Computed values

Zr2AlSi2 (C2/c) was studied in PET-OMat-S (machine-learned potential), where its formation energy per atom equals -0.74 eV/atom. Within DFT (LDA), LaAuGa2 (R-3m) (remark: doubtful: it includes the strain energy of another functional's geometry) is found to have a formation energy per atom of -0.66 eV/atom. PbMg3Zn2Se6 (Cm) was studied in hybrid DFT (HSE06), where its harmonic mean of the directional hole effective masses equals 1.116 m₀. Ir$_{2}$MnAl (P4/mmm) was studied in DFT (r2SCAN), where its density equals 14.07 g cm⁻³, its mean nearest-neighbour (NN) spacing equals 2.601 Å, its lattice parameter a equals 3.011 Å, its length of lattice vector c equals 6.074 Å and its avg. NN distance at the Mn site (8 neighbors) equals 2.643 Å. hexagonal cadmium telluride was studied in PBEsol0, where its calculated minimum vertical band gap equals 1.895 eV. Experiment gives CdTe (P63mc) a band gap of 1.47 eV (film, UV-Vis absorption). Within DFT (r2SCAN), Hg$_{2}$Zn$_{3}$S$_{3}$Se$_{2}$ (R3m) is found to have a formation energy per atom of -0.61 eV/atom. tellurium dioxide (Fdd2) was studied in PBE0, where its calculated VBM–CBM gap equals 5.13 eV. In experiments on TeO2 (amorphous), the optical gap is 3.79 eV (UV optical absorption). Al2In3Ga3N8 (P3m1) was studied in DFT (r2SCAN), where its calculated minimum vertical band gap equals 0.654 eV. Within PET-MAD-S 1.6+D3(BJ) (machine-learned potential), Sr3CaSe8 (P2) (+1.6% uniaxial strain along [001]) is found to have a cell volume per atom of 28.0 Å^3/atom. Within DFT (r2SCAN), LuZnGa$_{5}$ (P4/mmm) is found to have a density of 7.640 g cm⁻³, a mean nearest-neighbour (NN) spacing of 2.687 Å, a lattice parameter a of 4.398 Å, a length of lattice vector c of 6.618 Å and an avg. NN distance at the Lu site (14 neighbors) of 3.040 Å. SrCuAsF (P4/nmm) (+2.25% shear strain between [100] and [001]) was studied in hybrid DFT (HSE06), where its lowest q = 0 optical phonon frequency ν$_{opt}$ (minus sign if imaginary) equals 63.37 1/cm. delafossite copper gallium oxide (R$\bar{3}$m) was studied in B1WC, where its calculated minimum vertical band gap equals 3.464 eV. In the lab, CuGaO2 (Pna21) shows a band gap of 1.47 eV (powder, diffuse reflectance absorption edge). Cu2ZnSnS4 (I-4) (-4.5% uniaxial strain along [001], other dimensions held) was studied in vdW-DF2, where its calculated VBM–CBM gap equals 0.00 eV. alpha-cristobalite germanium oxide (P4$_{1}$2$_{1}$2) (+2% biaxial strain in the (110) plane) was studied in HSE06+BSE, where its binding energy of the first direct exciton equals 0.911 eV and its refractive index at λ = 589 nm from the Bethe–Salpeter equation equals 1.762. In the lab, unstrained GeO2 (amorphous) shows a refractive index of 1.607 (at 589 nm). 3C-SiC (F-43m) was studied in DFT (r2SCAN), where its lattice parameter a equals 4.356 Å, its density equals 3.221 g cm⁻³, its mean nearest-neighbour (NN) spacing equals 1.886 Å and its average distance d$_{avg}$ from Si to the 4 nearest atoms equals 1.886 Å. When SiC (F-43m) is measured, a = 4.34 Å (zincblende) and the density is 3.22 g/cm³ (3C, 300 K). Within DFT (LDA), CaLaPdCu (F$\bar{4}$3m) is found to have a bulk modulus of 71 GPa. Sc$_{3}$AlN$_{4}$ (I4/mmm) (at 2.5 GPa) was studied in DFT (r2SCAN) (remark: without LO-TO splitting), where its highest Γ-point phonon frequency equals 621 1/cm. Within hybrid DFT (HSE06), RbKO (P4$_{2}$/mmc) is found to have a calculated minimum vertical band gap of 2.850 eV. TiMoSSe3 (P3m1) (-0.8% biaxial strain in the (0001) plane) was studied in GFN1-xTB (tight binding) (remark: doubtful: it relaxed to a cell whose proportions differ from the given one's by over 8%), where its calculated VBM–CBM gap equals 0.02 eV. Within mBEEF, LiYS$_{2}$ (I4$_{1}$/amd) (+1.6% biaxial strain in the (001) plane) is found to have a cell volume per atom of 20.9 Å^3/atom. Within DFT (LDA), TiPdCuIn (F-43m) is found to have a cell volume per atom of 15.0 Å^3/atom. Within DFT (r2SCAN), HgNi (Pm$\bar{3}$m) (remark: without LO-TO splitting) is found to have a highest Γ-point phonon frequency of 176 1/cm. Within hybrid DFT (HSE06), CsRb$_{4}$Cl$_{5}$ (Immm) is found to have a calculated minimum vertical band gap of 6.190 eV. Within optB88-vdW, BaSrCaF$_{6}$ (Imm2) (remark: doubtful) is found to have a harmonic mean of the directional hole effective masses of 3.503 m₀.